First-principles data

crystal  symmetry  case  functional  remark  result  observed
C30H16N9  P-1  at 1 GPa  r2SCAN+D3(BJ)  -  magnetic moment per atom 0.02 Bohr magnetons per atom  -
Ta$_2$ReTe$_3$S$_3$  Cm  -  rev-vdW-DF2  -  average volume per atom 22.7 Å^3/atom  -
Al$_3$Ga$_3$S$_6$TeSe$_2$  Cm  +2% biaxial strain in the (001) plane  HSE06  -  electron effective mass 0.27 m₀  -
LiHfIrSi  F-43m  -  r2SCAN  -  average volume per atom 14.5 Å^3/atom  -
InGa$_3$AsPSb$_2$  I2$_1$2$_1$2$_1$  -  HSE06  -  calculated minimum direct energy gap 0.658 eV  -
SiS$_2$  P2$_1$/c  -  HSE06  -  calculated minimum direct energy gap 4.172 eV  -
Zr$_8$Au$_2$GaPd  P422  -  r2SCAN  -  calculated bandgap 0.00 eV  -
Pb$_4$SnSe$_2$Te$_3$  R-3m  -  PET-OMat-S (machine-learned potential)  without LO-TO splitting  top zone-centre optical mode 142 1/cm  -
PbCO$_3$  Pmmn  at 2 GPa  revPBE0  -  calculated bandgap 5.65 eV  PbCO3 (Pnma) at ambient pressure: band gap 4.4 eV
IrNi$_3$  C2/m  -  PBEsol+SOC  -  magnetic moment per atom 0.41 Bohr magnetons per atom  -
Ta2NbGe2  P4/mbm  -  MACE-MPA-0 (machine-learned potential)  -  bulk modulus B 176 GPa  -
Cd$_2$Hg$_2$STe$_3$  P3m1  -1% biaxial strain in the (0001) plane  HSE06  -  calculated minimum direct energy gap 0.191 eV; elastic strain energy 1.545 meV per atom; mean in-plane stress σ$_∥$ (positive = tensile) -0.761 GPa  -
Sr$_2$SiS$_4$  P2$_1$/m  -  optB88-vdW  -  calculated minimum direct energy gap 2.990 eV  optical gap 4.35 eV (roughly, the onset of absorption, at an unstated temperature, by diffuse reflectance, on a powder)
NbW2AgAl5  C2  -  r2SCAN-L  -  mean density of states in a window of roughly ±0.2 eV centred on E$_F$ 0.531 states/eV per atom  -
C$_4$H$_{10}$O  P1  at 6 GPa  rVV10  -  cell parameter a 4.683 angstrom; b 4.984 angstrom; c lattice constant 8.097 angstrom; ρ 1.381 g/cm3; average distance from each atom to its closest neighbor 1.083 angstrom; minimum first-shell distance around C 1.091 angstrom  C4H10O (P1): a = 5.101, b = 5.531, c = 9.032 Å (110 K, powder X-ray diffraction, on the paper's own axes)
Au$_2$ZnSiSe$_2$Te$_2$  C2  -  rMGGAC  -  calculated minimum direct energy gap 1.546 eV  -
Sc$_8$Ge$_4$TeSe$_3$  R-3m  -  PET-OMat-S (machine-learned potential)  -  formation energy -1.18 eV/atom  -
PdPbBr$_6$  R-3m  -  PBEsol+DMFT  -  long-time d-shell moment in the paramagnet (maximum over sites) 0.019 Bohr magnetons; largest instantaneous d-shell moment m$_{inst}$ 0.978 Bohr magnetons  -
CdGd$_3$O  R-3m  -  HSE06  -  formation energy -1.28 eV/atom  -
MgZnSn$_2$P$_4$O$_{16}$  C2/m  +1.5% biaxial strain in the (001) plane  OFR2  -  calculated bandgap 2.85 eV  -
PbTaNO2  Imma  on the lattice of BaTaNO2  HSE06  -  average distance from each atom to its closest neighbor 2.205 angstrom; Pb-site bond length averaged over the 12 nearest neighbours 2.896 angstrom  -
Mn$_6$ZnSn  Pm  at 4 GPa  r2SCAN  doubtful: the cell isn't fully relaxed  magnetic moment per atom 0.02 Bohr magnetons per atom  -
Sr$_2$LaTaO$_6$  C2/m  -3% biaxial strain in the (001) plane  r2SCAN  -  electron effective mass 0.75 m₀  -
TiPtTe4  P2/m  -  rev-vdW-DF2  -  average volume per atom 26.6 Å^3/atom  -
TaIr$_3$Al$_2$  P4/mmm  -  HSE06  -  formation energy -1.07 eV/atom  -
HfFe4Zr  F-43m  -1% uniaxial strain along [001]  PET-OMat-S (machine-learned potential)  -  elastic strain energy 0.633 meV per atom; uniaxial normal stress (compression negative) -1.415 GPa  -
Co$_3$AgCu$_4$  Pmm2  -  EAM (force field)  -  lowest optical phonon frequency at Γ (imaginary shown as negative) 52.49 1/cm  -
rutile NbO$_2$  -  -  LDA (VWN)  -  calculated bandgap 0.00 eV  NbO2 (I41/a): band gap 0.88 eV
Mg$_6$Cd$_2$Zn$_4$Te$_3$Se$_9$  Pm  -  PBE0  -  calculated minimum direct energy gap 2.198 eV; optical transition energy (median) 6.964 eV  -
BTe$_3$O$_3$F$_{15}$  P6$_3$/m  +1.5% biaxial strain in the (0001) plane  HSE06+D3  -  calculated minimum direct energy gap 6.478 eV; elastic strain energy -0.245 meV per atom; mean in-plane stress σ$_∥$ (positive = tensile) 0.521 GPa  -
TaIr  Pm-3m  -  LDA  -  mean density of states in a window of roughly ±0.2 eV centred on E$_F$ 1.291 states/eV per atom; average electron speed at the Fermi level 4.944 10⁵ m/s  -
Ca$_2$MgRhO$_6$  R-3  -  PBEsol+DMFT  not the ground state  long-time d-shell moment in the paramagnet (maximum over sites) 1.492 Bohr magnetons; largest instantaneous d-shell moment m$_{inst}$ 2.046 Bohr magnetons  -